Pb2Zn2SeTe3 [P3m1, no. 156]
functional: rev-vdW-DF2
V/N: 36.0 Å³ per atom

Zn3GeS4 [Pmm2, no. 25]
functional: r2SCAN meta-GGA
V/N: 21.5 Å³ per atom

Mo4IrRhCu2 [P4/mmm, no. 123], (001)-plane biaxial strain: -1.5%
functional: r2SCAN meta-GGA
V/N: 13.9 Å³ per atom

CsLiZrF6 [P-31c]
functional: DFT (PBEsol)
V/N: 18.4 Å³ per atom

Fe5Al3 [Cmmm, no. 65], +0.75% uniaxial strain parallel to [001]
functional: DFT-LDA
V/N: 10.8 Å³ per atom

Ta5Cr2 [R-3m, no. 166], (0001)-plane biaxial strain: -0.75%
functional: r2SCAN meta-GGA
V/N: 16.0 Å³ per atom

GaAlPAs [Pmm2]
functional: SCAN
V/N: 21.6 Å³ per atom

Ti4C3O [Cmmm, no. 65]
functional: MACE-MPA-0 (machine-learned potential)
V/N: 10.1 Å³ per atom

Sr3C [Cmme], at 0.5 GPa
functional: N12
V/N: 34.5 Å³ per atom

Zr2S3Se [Fmm2], at 16 GPa
functional: r2SCAN+D3(BJ)
V/N: 16.6 Å³ per atom

GeBr4 (germanium(IV) bromide) [C2/c, no. 15], P = 8 GPa
functional: PET-OMat-S+D3(BJ) (machine-learned potential)
V/N: 24.2 Å³ per atom
measured: GeBr4 (P21/c) at ambient pressure: volume 34.68 Å³/atom (93 K, diffraction)

Cd2HgS2Te [Cm], at 3 GPa
functional: HSE06 hybrid DFT
V/N: 27.2 Å³ per atom

Ta2Nb2SiC2 [R3m, no. 160], R3m chemical order, 29% hetero-pairs
functional: PET-MAD-S 1.6 (machine-learned potential)
V/N: 13.9 Å³ per atom

Cs2KCoC6N6 [Fm-3m, no. 225]
functional: DFT (PBEsol)
V/N: 23.4 Å³ per atom

ZrTi3Ni4In2Sb2 [C2, no. 5]
functional: DFT (PBEsol)
V/N: 17.3 Å³ per atom

Ta6FeAlGa [P-6], +0.5% uniaxial strain along [0001]
functional: PET-MAD-S 1.6 (machine-learned potential)
V/N: 16.5 Å³ per atom

orthorhombic chromium monoboride
functional: AM05
V/N: 8.1 Å³ per atom
measured: volume 8.55 Å³/atom (diffraction)

LiMn3O6 [C2/m, no. 12]
functional: CHGNet 0.3.0 (machine-learned potential)
V/N: 11.6 Å³ per atom

MnCuCoAl [F-43m, no. 216]
functional: DFT-LDA
V/N: 11.3 Å³ per atom

GdSiO [C2/m]
functional: r2SCAN meta-GGA
V/N: 17.8 Å³ per atom

Ba2ZrS2Te2 [I4/mmm, no. 139], -1.5% uniaxial strain parallel to [001]
functional: SevenNet-0 (machine-learned potential)
V/N: 32.0 Å³ per atom

TiCoNi2Ge2 [P4mm, no. 99]
functional: HSE12s
remark: doubtful
V/N: 14.3 Å³ per atom

Cd2Hg3S2Te3 [Imm2, no. 44], P = 1.5 GPa
functional: PET-OMat-S (machine-learned potential)
V/N: 25.4 Å³ per atom

InCrO2 [C2/m, no. 12]
functional: PET-OMat-S (machine-learned potential)
V/N: 13.4 Å³ per atom